Calculated properties

[r2SCAN] rhombohedral TiTa2VC3 (R3m): a-axis lattice constant = 3.074 angstrom, unit-cell edge length c = 29.73 angstrom, theoretical density = 10.17 g/cm3, average nearest-neighbour interatomic distance = 2.129 angstrom
[r2SCAN+rVV10] orthorhombic MnGeO2 (Cmc21), +2% biaxial strain in the (010) plane: calculated band gap E_g = 1.21 eV
[optB88-vdW] Ta3Mo5 (Imm2), at 4 GPa: average DOS within approximately ±0.2 eV of the Fermi level = 0.485 states/eV per atom
[WC] hexagonal Ge2Si (P63/mmc), on the lattice of Ni2Si: average DOS within approximately ±0.2 eV of the Fermi level = 0.365 states/eV per atom
[r2SCAN] orthorhombic Sb2O5 (diantimony pentoxide) (Cmmm): E − E(C2/c) = 91.16 meV atom⁻¹
[PBEsol+U] orthorhombic LaMn2SiN (Cmcm): net spin moment = 0.00 μB per atom
[optPBE-vdW] triclinic C12H12F12 (P-1) (remark: doubtful): hole effective mass (harmonic mean over directions) = 5.532 mₑ
[MEAM (force field)] cubic FeAl (iron monoaluminide) (Pm-3m), -1% uniaxial strain along [110]: average volume per atom = 12.4 Å³ per atom [observed: unstrained FeAl (Pm-3m): volume 12.32 Å³/atom (diffraction)]
[AM05] hexagonal Fe3Sn (P63/mmc), +1% uniaxial strain along [1-100], other dimensions held: net spin moment = 1.66 μB per atom [observed: unstrained Fe3Sn (P63/mmc): saturation moment per atom 1.7 μB (single crystal, 2 K, SQUID magnetometry)]
[LDA] HfW2O8 (P-3m1), +1% biaxial strain in the (0001) plane: calculated band gap E_g = 3.43 eV
[HSE06] Co4Al3Si (R3), +3.6% shear strain between [1-100] and [0001]: average DOS within approximately ±0.2 eV of the Fermi level = 0.414 states/eV per atom, E_strained − E_unstrained = 4.967 meV atom⁻¹, shearing stress (τ) = 4.029 GPa
[HSE06] Ba4Zn2PNAs2 (Pm), -1% biaxial strain in the (001) plane: calculated band gap E_g = 1.12 eV
[PBEsol+SOC] cubic ScSb (scandium monoantimonide) (P213) (remark: doubtful: it includes the strain energy of another functional's geometry): heat of formation = -0.84 eV per atom [observed: ScSb (Fm-3m): formation enthalpy -224 kJ/mol (298 K, direct synthesis calorimetry)]
[PBEsol] monoclinic ordered Rb1.5K0.5ZnPb (Pm), -1.5% biaxial strain in the (001) plane (remark: doubtful: the gap is so narrow that the bands may be inverted): hole effective mass (harmonic mean over directions) = 1.050 mₑ
[LDA] tetragonal Zn2CrS4 (I-42m): net spin moment = 0.29 μB per atom
[r2SCAN+D3(BJ)] triclinic C12H10P2Te2 (P1), at 6 GPa: calculated E_g^dir = 0.574 eV
[HSE06] ZnSnO3 (Amm2): calculated E_g^dir = 2.180 eV [observed: ZnSnO3 (R-3): band gap 3.7 eV (powder, optical absorption)]
[r2SCAN] tetragonal NiAu3In (I4mm), at 20 GPa: average volume per atom = 15.2 Å³ per atom
[HSE06] FePO4 (I41/a), at 6 GPa: net spin moment = 0.83 μB per atom
[MACE-MPA-0 (machine-learned potential)] rhombohedral LaNiO2 (R-3m): shear modulus (VRH average) = 40.84 GPa, E_Hill = 109.4 GPa, elastic stiffness c11 = 159.7 GPa, elastic stiffness c12 = 74.78 GPa, elastic stiffness c13 = 88.06 GPa, elastic stiffness c33 = 210.6 GPa
[MGGAC] monoclinic HgSnSe (P21/m), on the lattice of HgGeSe: optical reflectance for 589 nm light = 50.43 %, index of refraction at 589 nm = 3.939, optical constant k at λ = 589 nm = 2.719, index of refraction at 193 nm = 1.023, optical constant k at λ = 193 nm = 1.889
[B3PW91] orthorhombic MgP2 (Cmce): calculated band gap E_g = 1.86 eV
[PBEsol] hexagonal VNiSb (P63/mmc): average DOS within approximately ±0.4 eV of the Fermi level = 0.980 states/eV per atom, spin polarisation near the Fermi level = 11.25 %, shear modulus (VRH average) = 59.64 GPa, E_Hill = 159.7 GPa, highest zone-center phonon frequency of the computed cell = 269.0 cm-1, highest spin magnetic moment among all atomic sites = 0.923 Bohr magnetons
[MACE-MPA-0 (machine-learned potential)] trigonal IrCu2Al3 (P-3m1): heat of formation = -0.47 eV per atom
[AM05] rhombohedral ordered Zr0.5Ti0.5PdSi (R3m), +2.4% biaxial strain in the (11-20) plane (remark: doubtful): CBM effective mass = 1.10 mₑ
[PBEsol] tetragonal VNi6Si (P4/mmm), +1.6% uniaxial strain along [100]: average DOS within approximately ±0.2 eV of the Fermi level = 0.772 states/eV per atom, E_strained − E_unstrained = 1.780 meV atom⁻¹, stress along the uniaxial loading direction (positive for tension) = 3.451 GPa
[optB88-vdW] LaRuPb (P4/nmm) (remark: doubtful: it includes the strain energy of another functional's geometry): heat of formation = -0.26 eV per atom
[r2SCAN] ScBi2SeS3Cl (Cm), +1.5% biaxial strain in the (001) plane: average volume per atom = 25.5 Å³ per atom
[r2SCAN] orthorhombic ordered In0.2Ga0.8As0.6Sb0.4 (Imm2): heat of formation = -0.31 eV per atom
[mBEEF] L12 FePt3 (Pm-3m), +1.6% uniaxial strain along [111], other dimensions held (remark: not the ground state): net spin moment = 1.11 μB per atom [observed: unstrained Fe0.25Pt0.75 (alloy, Fm-3m): saturation moment per atom 0.94 μB (4.2 K, magnetization)]
[r2SCAN] monoclinic Sn3Cd3S2Te4 (Pm) (remark: doubtful: it includes the strain energy of another functional's geometry): heat of formation = -0.37 eV per atom
[r2SCAN+SOC] Sr2SiO4 (I4/mmm): calculated E_g^dir = 5.112 eV